Experimentally, CrS (P63/mmc) has a volume of 14.81 Å³/atom (diffraction). DFT-LDA gives CrS (chromium(II) sulfide) (space group No. 194) a volume of 12 Å³ per atom.
r²SCAN predicts that Y4NO3 (space group No. 221) has a formation energy of -2.8 eV per atom.
r²SCAN+rVV10 gives ZnMn2TiO6 (space group R3) (+1.5% biaxial strain in the (0001) plane) (remark: doubtful) an electron effective mass of 2.34 electron masses.
WC predicts that La4Co2ZnCd2 (space group No. 6) (+1.5% biaxial strain in the (001) plane) has a density of states within about 0.2 eV of the Fermi level of 0.859 states/eV per atom.
PET-OMAD-S (machine-learned potential) predicts that Nb7C2N5 (space group No. 71) (-1% biaxial strain in the (010) plane) has a volume of 11 Å³ per atom.
MACE-MPA-0 (machine-learned potential) gives Ti9Cd3CN2 (space group No. 164) a lowest optical phonon at the zone centre (negative if imaginary) of 87.88 cm⁻¹.
GGA-PBEsol predicts that CsScMnI6 (space group No. 149) (+3% biaxial strain in the (0001) plane) has a strain normal to the (0001) plane of -4.107 %.
DFT-LDA predicts that H3Se2 (space group No. 1) has a volume of 14 Å³ per atom.